TiW₃ (P4/mmm, No. 123) | r2SCAN meta-GGA | volume per atom 15.8 Å^3/atom
NbTaW₆ (Cmmm, No. 65) | BLYP | volume per atom 17.1 Å^3/atom
HfF4 (Fdd2) | r2SCAN meta-GGA | volume per atom 14.4 Å^3/atom [experimental value: HfF4 (C2/c): volume = 11.89 Å³/atom (diffraction)]
B₂PSb (R3m, No. 160) | HSE06 hybrid DFT | volume per atom 14.7 Å^3/atom
HfB (P21/m) | GGA-PBEsol | volume per atom 12.7 Å^3/atom
AsBiK₄Na₂ (P6̄m2, No. 187) | GAM | volume per atom 39.4 Å^3/atom
H₄KRb₃ (Cmmm, No. 65) | HSEsol | volume per atom 25.0 Å^3/atom
CuHfIr (Cmcm, No. 63), -1.5% biaxial strain in the (010) plane | GGA-PBEsol | volume per atom 15.6 Å^3/atom
PdScZn (Cmcm, No. 63) | SevenNet-0 (machine-learned potential) | volume per atom 17.4 Å^3/atom
AgZnSn (F-43m) | GGA-PBEsol | volume per atom 20.9 Å^3/atom
ClI₂Y (C2/m, No. 12) | DFT-LDA | volume per atom 37.0 Å^3/atom
Ca₂F₂Te (Fmmm, No. 69) | GGA-PBEsol (remark: doubtful: it relaxed to a cell whose proportions differ from the given one's by over 8%) | volume per atom 19.0 Å^3/atom
Mo₄NbW (Cmmm, No. 65) | HSE06 hybrid DFT | volume per atom 15.8 Å^3/atom
B₄TaV (Immm, No. 71) | HISS | volume per atom 8.3 Å^3/atom
BaSnF6 (R-3m) | GGA-PBEsol | volume per atom 15.0 Å^3/atom
Ba₂O₆SrW (Fm3̄m, No. 225) | HSE06 hybrid DFT | volume per atom 15.9 Å^3/atom
OPSc₂ (R3̄m, No. 166) | GGA-PBEsol | volume per atom 14.2 Å^3/atom
CuIn (P6₃/mmc, No. 194), +3% uniaxial strain along [1-100] | r2SCAN meta-GGA | volume per atom 18.7 Å^3/atom
Cl₆K₂LaRb (R3, No. 146) | MS0 | volume per atom 36.2 Å^3/atom
CoIr (Fddd, No. 70) | r2SCAN+rVV10 | volume per atom 12.5 Å^3/atom
AlCr₂Mn₃ (P4/mmm, No. 123) | HSE06 hybrid DFT | volume per atom 11.1 Å^3/atom
As₂Cu₂Zr (P3̄m1, No. 164) | MACE-MPA-0 (machine-learned potential) | volume per atom 17.3 Å^3/atom
α-Pt₂Si | r2SCAN meta-GGA | volume per atom 15.4 Å^3/atom [experimental value: volume = 15.49 Å³/atom (diffraction)]
YTiN2 (R-3m) | HSE03 | volume per atom 11.6 Å^3/atom